Computed values

manganese(II) fluoride (MnF2) (No. 227)
functional: PBE
volume: 32 Å³ per atom
lab value: MnF2 (P42/mnm): volume 13.11 Å³/atom (diffraction)

NaCaBiCl6 (Imm2)
functional: r2SCAN+rVV10
volume: 25 Å³ per atom

AuO(IO3) (Cc)
functional: PBE
volume: 21 Å³ per atom

PtReF6 (No. 12)
functional: r2SCAN
volume: 14 Å³ per atom

iron(III) bromide (FeBr3) (No. 148)
functional: r2SCAN+U+rVV10
volume: 27 Å³ per atom

Ba2HgAs2 (Cmce)
functional: r2SCAN+rVV10
volume: 37 Å³ per atom

P2O2F4 (No. 11)
functional: r2SCAN+rVV10
volume: 15 Å³ per atom

Cs2NiF5 (No. 123)
functional: r2SCAN+U
volume: 21 Å³ per atom

KCu3Te2 (No. 12)
functional: r2SCAN
volume: 24 Å³ per atom
lab value: volume 23.66 Å³/atom (diffraction)

C2N2S3 (No. 62)
functional: r2SCAN+D4
volume: 19 Å³ per atom
lab value: volume 19.37 Å³/atom (diffraction)

Tl2HgGeTe4 (No. 121)
functional: r2SCAN
volume: 33 Å³ per atom
lab value: volume 30.85 Å³/atom (175 K, diffraction)

Cs4CoTe2I2 (Immm)
functional: r2SCAN+rVV10
volume: 45 Å³ per atom

Ba2AsH (P4/nmm)
functional: r2SCAN+rVV10
volume: 28 Å³ per atom

AlMoF6 (No. 148)
functional: r2SCAN
volume: 12 Å³ per atom

K2CuAuBr6 (No. 14)
functional: r2SCAN+rVV10
volume: 29 Å³ per atom

Ba3MgS4 (No. 217)
functional: r2SCAN
volume: 27 Å³ per atom

niobium tetraiodide (NbI4) (No. 9)
functional: r2SCAN+rVV10
volume: 36 Å³ per atom

Bi2MnFeO6 (No. 7)
functional: r2SCAN+U+rVV10
volume: 12 Å³ per atom

ZrPt2Zn (Fm-3m)
functional: PBE
volume: 17 Å³ per atom

Ba2ScVO6 (No. 225)
functional: r2SCAN+rVV10
volume: 13 Å³ per atom

Er2Rh3Zn (No. 164)
functional: r2SCAN
volume: 17 Å³ per atom

DyPtSi (P63/mmc)
functional: PBE
volume: 20 Å³ per atom
lab value: DyPtSi (Pnma): volume 18.26 Å³/atom (diffraction)

SrNb3O6 (No. 193)
functional: r2SCAN
volume: 14 Å³ per atom

Na2CoFe2O5 (No. 4)
functional: r2SCAN
volume: 13 Å³ per atom

P4S14 (P-1)
functional: r2SCAN+D4
volume: 25 Å³ per atom

hcp osmium
functional: r2SCAN
volume: 14 Å³ per atom
lab value: volume 13.98 Å³/atom (diffraction)

BaLaNbVO6 (No. 7)
functional: r2SCAN
volume: 13 Å³ per atom

lanthanum zinc titanate (La2ZnTiO6) (No. 148)
functional: HSE06
volume: 12 Å³ per atom
lab value: La2ZnTiO6 (P21/c): volume 12.33 Å³/atom (diffraction)

Rb2OsCl6 (I4/mmm)
functional: r2SCAN+rVV10
volume: 26 Å³ per atom

RuVF6 (No. 2)
functional: r2SCAN+U
volume: 12 Å³ per atom

copper(II) fluoride (CuF2) (No. 29)
functional: r2SCAN+rVV10
volume: 11 Å³ per atom
lab value: CuF2 (P21/c): volume 11.57 Å³/atom (diffraction)

RbAgCu2I4 (P2)
functional: r2SCAN+rVV10
volume: 35 Å³ per atom